Simulation summary

Ga2SbB3N6 [R3], at 3 GPa
functional: rev-vdW-DF2
lattice constant a: 4.947 Å
lattice constant c: 20.99 Å
density: 4.230 g/cm³
mean distance to the nearest neighbour: 1.579 Å
mean distance from the Sb site to its 3 nearest neighbours: 2.172 Å

Al4CuAg [P4/mmm], at 2.5 GPa
functional: DFT (PBEsol)
lattice constant a: 4.092 Å
lattice constant c: 6.055 Å
density: 4.575 g/cm³
mean distance to the nearest neighbour: 2.501 Å
mean distance from the Ag site to its 10 nearest neighbours: 2.697 Å

anti-NiAs-type niobium mononitride
functional: DFT (PBE)
lattice constant a: 2.982 Å
lattice constant c: 5.566 Å
density: 8.286 g/cm³
mean distance to the nearest neighbour: 2.214 Å
experiment: a = 2.968, c = 5.535 Å (δ', anti-NiAs type, nominal formula, NbNx); NbN (cubic, Fm-3m): density = 8.47 g/cm³ (298 K)

Zn2EuGe2 [P4/nmm], +4.5% biaxial strain in the (110) plane
functional: DFT (PBEsol)
lattice constant a: 4.298 Å
lattice constant c: 10.88 Å
density: 7.094 g/cm³
mean distance to the nearest neighbour: 2.676 Å
shortest distance from Eu to its first shell of neighbours: 3.176 Å
longest distance from Eu to its first shell of neighbours: 3.467 Å
experiment: unstrained Zn2EuGe2 (P4/nmm): a = 4.309, c = 10.793 Å (single crystal, single-crystal X-ray diffraction)

Zn3Ni4Mn5O16 [P-4m2]
functional: PBE+U
lattice constant a: 6.001 Å
lattice constant c: 8.430 Å

WTiCs2I6 [P-3m1]
functional: DFT (PBE)
lattice constant a: 8.858 Å
lattice constant c: 5.794 Å
density: 5.311 g/cm³
mean distance to the nearest neighbour: 3.062 Å

NaCrF4 [P21/c]
functional: PBE+U
lattice constant a: 8.027 Å
lattice constant b: 5.411 Å
lattice constant c: 7.553 Å
β of the conventional cell: 101.6 °
experiment: a = 7.862, b = 5.328, c = 7.406 Å (crystal structure determination, on the paper's own axes)

Bi5SbSe2Te7 [P3m1]
functional: r2SCAN+D3(BJ)
lattice constant a: 4.317 Å
lattice constant c: 30.82 Å
density: 7.403 g/cm³
mean distance to the nearest neighbour: 3.043 Å
shortest distance from Se to its first shell of neighbours: 2.892 Å
longest distance from Se to its first shell of neighbours: 3.106 Å

Pd2CsF5 [Imma]
functional: DFT (PBE)
lattice constant a: 6.376 Å
lattice constant b: 8.097 Å
lattice constant c: 11.38 Å
density: 4.982 g/cm³
mean distance to the nearest neighbour: 2.198 Å
shortest distance from Cs to its first shell of neighbours: 3.103 Å
experiment: a = 6.473, b = 7.853, c = 10.718 Å (diffraction, on the paper's own axes)

perovskite mercury titanate [R-3c], +1% uniaxial strain along [1-100]
functional: DFT (PBEsol)
lattice constant a: 5.411 Å
lattice constant c: 13.58 Å
density: 8.635 g/cm³
mean distance to the nearest neighbour: 2.026 Å
shortest distance from O to its first shell of neighbours: 1.971 Å
longest distance from O to its first shell of neighbours: 1.983 Å
experiment: unstrained HgTiO3 (R-3c): a = 5.378, c = 13.604 Å (X-ray diffraction)

WC3O8 [C2], at 16 GPa
functional: DFT (PBEsol)
lattice constant a: 5.317 Å
lattice constant b: 5.817 Å
lattice constant c: 6.481 Å
density: 5.772 g/cm³
mean distance to the nearest neighbour: 1.422 Å
shortest distance from W to its first shell of neighbours: 1.941 Å

Sn5MgO6 [P4mm], -1.5% biaxial strain in the (001) plane
functional: rev-vdW-DF2
lattice constant a: 3.807 Å
lattice constant c: 14.62 Å
density: 5.594 g/cm³
mean distance to the nearest neighbour: 2.162 Å
shortest distance from O to its first shell of neighbours: 1.965 Å
longest distance from O to its first shell of neighbours: 2.256 Å

W3Nb3C5 [Cm]
functional: DFT (PBE)
lattice constant a: 5.410 Å
lattice constant b: 9.432 Å
lattice constant c: 5.387 Å
density: 11.45 g/cm³
mean distance to the nearest neighbour: 2.120 Å
β of the conventional cell: 110.0 °

MoTiTe4 [P-6m2], +1.5% biaxial strain in the (0001) plane
functional: rev-vdW-DF2
lattice constant a: 3.691 Å
lattice constant c: 13.66 Å
density: 6.738 g/cm³
mean distance to the nearest neighbour: 2.773 Å
shortest distance from Mo to its first shell of neighbours: 2.766 Å
longest distance from Mo to its first shell of neighbours: 2.766 Å

FeCoMn2 [F-43m], -1% biaxial strain in the (111) plane
functional: DFT (PBE)
lattice constant a: 5.647 Å
density: 8.288 g/cm³
mean distance to the nearest neighbour: 2.435 Å
shortest distance from Mn to its first shell of neighbours: 2.434 Å
longest distance from Mn to its first shell of neighbours: 2.478 Å
strain normal to the (111) plane: 0.612 %

SnSi11 [Cm], at 4 GPa
functional: r2SCAN meta-GGA
lattice constant a: 10.69 Å
lattice constant b: 3.832 Å
lattice constant c: 12.83 Å
density: 2.702 g/cm³
mean distance to the nearest neighbour: 2.322 Å
shortest distance from Sn to its first shell of neighbours: 2.490 Å

SiGe [P-3m1], +1.6% biaxial strain in the (11-20) plane
functional: DFT (PBE)
lattice constant a: 3.993 Å
lattice constant c: 6.632 Å
density: 3.695 g/cm³
mean distance to the nearest neighbour: 2.438 Å
shortest distance from Si to its first shell of neighbours: 2.413 Å
longest distance from Si to its first shell of neighbours: 2.473 Å

GeSi3C6 [Cm], +2.4% biaxial strain in the (010) plane
functional: r2SCAN meta-GGA
lattice constant a: 16.76 Å
lattice constant b: 2.724 Å
lattice constant c: 4.520 Å
density: 3.799 g/cm³
mean distance to the nearest neighbour: 1.739 Å
shortest distance from C to its first shell of neighbours: 1.562 Å

SnPbSr2O6 [P4/mmm]
functional: DFT-LDA
lattice constant a: 4.109 Å
lattice constant c: 8.229 Å
density: 7.138 g/cm³
mean distance to the nearest neighbour: 2.198 Å

Co2Ti2GeSi [P-6], -1.5% uniaxial strain along [0001]
functional: r2SCAN meta-GGA
lattice constant a: 6.075 Å
lattice constant c: 7.339 Å
density: 6.676 g/cm³
mean distance to the nearest neighbour: 2.404 Å
shortest distance from Ti to its first shell of neighbours: 2.549 Å
longest distance from Ti to its first shell of neighbours: 3.181 Å

NbCrS4 [P-6m2]
functional: rVV10
remark: doubtful
lattice constant a: 3.240 Å
lattice constant c: 12.12 Å
density: 4.118 g/cm³
mean distance to the nearest neighbour: 2.416 Å
shortest distance from Nb to its first shell of neighbours: 2.474 Å
longest distance from Nb to its first shell of neighbours: 2.474 Å

TaZrSiGe [Pmmm], at 8 GPa
functional: DFT (PBE)
lattice constant a: 3.737 Å
lattice constant b: 4.743 Å
lattice constant c: 7.516 Å
density: 9.296 g/cm³
mean distance to the nearest neighbour: 2.642 Å
shortest distance from Si to its first shell of neighbours: 2.630 Å

Al7Co [P2/m], -1.5% biaxial strain in the (001) plane
functional: DFT (PBEsol)
lattice constant a: 4.648 Å
lattice constant b: 2.765 Å
lattice constant c: 9.097 Å
density: 3.520 g/cm³
mean distance to the nearest neighbour: 2.630 Å
shortest distance from Al to its first shell of neighbours: 2.557 Å

Ga5As3Sb2 [Cm], -3.6% biaxial strain in the (001) plane
functional: DFT (PBEsol)
lattice constant a: 13.21 Å
lattice constant b: 3.990 Å
lattice constant c: 10.16 Å
density: 5.701 g/cm³
mean distance to the nearest neighbour: 2.450 Å
shortest distance from Sb to its first shell of neighbours: 2.570 Å

Pt3SSe5, freestanding sheet
functional: DFT (PBE)
lattice constant a: 3.716 Å
lattice constant b: 19.31 Å
mean distance to the nearest neighbour: 2.488 Å
height between the outermost atoms: 2.732 Å

NiPdSi2 [Pmn21], +3% uniaxial strain along [001]
functional: DFT-LDA
lattice constant a: 3.303 Å
lattice constant b: 5.344 Å
lattice constant c: 5.957 Å
density: 6.989 g/cm³
mean distance to the nearest neighbour: 2.328 Å
shortest distance from Si to its first shell of neighbours: 2.324 Å

Cd3SeTe2 [I-4m2], +0.8% biaxial strain in the (001) plane
functional: DFT (PBEsol)
lattice constant a: 4.543 Å
lattice constant c: 18.77 Å
density: 5.756 g/cm³
mean distance to the nearest neighbour: 2.738 Å
shortest distance from Se to its first shell of neighbours: 2.675 Å
longest distance from Se to its first shell of neighbours: 2.675 Å

AlCuPt2 [P4/mmm], +2.4% uniaxial strain along [001]
functional: DFT (PBEsol)
lattice constant a: 3.910 Å
lattice constant c: 3.584 Å
density: 14.57 g/cm³
mean distance to the nearest neighbour: 2.652 Å
shortest distance from Cu to its first shell of neighbours: 2.652 Å
longest distance from Cu to its first shell of neighbours: 2.765 Å

Ba8Sb4OH2 [I4/mmm]
functional: DFT (PBEsol)
lattice constant a: 5.176 Å
lattice constant c: 37.49 Å
density: 5.303 g/cm³
mean distance to the nearest neighbour: 2.915 Å
shortest distance from Sb to its first shell of neighbours: 3.401 Å
longest distance from Sb to its first shell of neighbours: 4.100 Å
experiment: a = 5.153, c = 37.917 Å (X-ray diffraction)

InTi6Sb [P-6m2], at 7.5 GPa
functional: r2SCAN meta-GGA
lattice constant a: 5.771 Å
lattice constant c: 4.678 Å
density: 6.447 g/cm³
mean distance to the nearest neighbour: 2.857 Å

AsTe [Fm-3m], +1% biaxial strain in the (111) plane
functional: DFT (PBEsol)
lattice constant a: 5.847 Å
density: 6.733 g/cm³
mean distance to the nearest neighbour: 2.923 Å
shortest distance from As to its first shell of neighbours: 2.923 Å
longest distance from As to its first shell of neighbours: 2.923 Å
strain normal to the (111) plane: -1.489 %

CdMg3O4 [Pm-3m]
functional: DFT (PBEsol)
lattice constant a: 4.395 Å
density: 4.875 g/cm³
mean distance to the nearest neighbour: 2.198 Å
shortest distance from O to its first shell of neighbours: 2.198 Å
longest distance from O to its first shell of neighbours: 2.198 Å